Computed values

formula  symmetry  system  functional  remark  mean atomic volume [A^3/atom]  experiment
MgPb2S2Se  I4/mmm  at 4 GPa  LDA  -  22.1  -
Sr₂NiCu  Amm2  -  HSE  -  27.5  -
alpha-PbO₂  Pbcn  -  GGA-PBEsol  -  13.7  volume = 13.49 Å³/atom (diffraction)
GaN  -  -  PET-OMAD-S+D3(BJ) (machine-learned potential)  -  11.2  volume = 11.52 Å³/atom (diffraction)
PdFeOTe  P4/nmm  -  MACE-MPA-0 (machine-learned potential)  doubtful: this method may have relaxed the cell to another structure than the given one  17.5  -
BAl₄Sb₅  Cm  -  HSE  -  26.8  -
Al₂BP₃  Imm2  -  GGA-PBEsol  -  17.1  -
Y₃PdAl₃Ge₂  P-62m  -  r²SCAN  -  19.8  -